First-principles data

Compound & Space group & Case & experiment & Functional & Remark & Result \\
\hline
RuAg$_{3}$Yb$_{2}$Si$_{4}$ & C222 & - & - & optB88-vdW & - & density of states within about 0.4 eV of the Fermi energy 0.465 states/eV per atom \\
Cu$_{2}$Hf & P6/mmm & - & - & r²SCAN & - & a 4.224 angstrom; unit-cell edge length c 2.873 angstrom; crystal density 11.43 g cm⁻³; mean nearest-neighbour distance 2.570 angstrom \\
sodium manganese trichloride & R$\bar{3}$ & - & - & optB86b-vdW & - & calculated E$_{gap}$ 2.14 eV \\
TiAuIn & F-43m & - & - & mBJ & - & calculated E$_{gap}$ 0.50 eV \\
Co2Si & Fm-3m & -1% biaxial strain in the (001) plane & - & HSE06 & doubtful & strain energy E$_{s}$ -292.0 meV atom⁻¹; avg. in-plane stress (+ = tension) 4.986 GPa \\
Fe$_{3}$Ge & Pm$\bar{3}$m & +0.8% biaxial strain in the (001) plane & unstrained Fe3Ge (cubic, Pm-3m): saturation moment per atom 1.65 μB & LAK & - & magnetization M 2.01 μB/atom \\
Sr$_{2}$CAs$_{2}$BrI & Cm & - & - & GW (G₀W₀@r2SCAN) & - & calculated smallest direct gap 2.612 eV \\
brownmillerite In$_{2}$Sr$_{2}$O$_{5}$ & Ima2 & +1.6% uniaxial strain along [100], other dimensions held & - & r²SCAN & - & strain energy E$_{s}$ 1.983 meV atom⁻¹; uniaxial stress (+ tensile, − compressive) 2.509 GPa \\
PdBa & P6$_{3}$/mmc & - & - & HSE03 & - & volume per atom 31.6 A^3/atom \\
PbB$_{2}$HfSe$_{6}$ & R$\bar{3}$ & - & - & PBEsol & - & volume per atom 24.6 A^3/atom \\
Hg$_{4}$MgSeTe$_{4}$ & Imm2 & at 2 GPa & - & r²SCAN & without LO-TO splitting & highest-frequency Γ mode without LO–TO splitting 288 cm-1 \\
ordered Mg$_{0.25}$Zn$_{0.75}$S & P3m1 & - & Mg0.25Zn0.75S (alloy, P63mc): band gap 3.95 eV (film, 300 K, optical transmission) & GLLB-SC & - & calculated smallest direct gap 3.877 eV \\
hexagonal gadolinium oxide & - & -3.6% biaxial strain in the (10-10) plane & unstrained Gd2O3 (Ia-3): band gap 5.3 eV (approximate) & HSE06 & - & calculated E$_{gap}$ 5.24 eV \\
SnZnLi$_{2}$Te$_{4}$ & I$\bar{4}$2m & - & - & r²SCAN & doubtful & conduction-band effective mass 0.24 m0 \\
rock-salt sodium bromide & - & +2% uniaxial strain along [110] & - & PBEsol & - & conduction-band effective mass 0.31 m0 \\
niobium monoselenide & P$\bar{6}$m2 & - & - & PBEsol & - & volume per atom 17.3 A^3/atom \\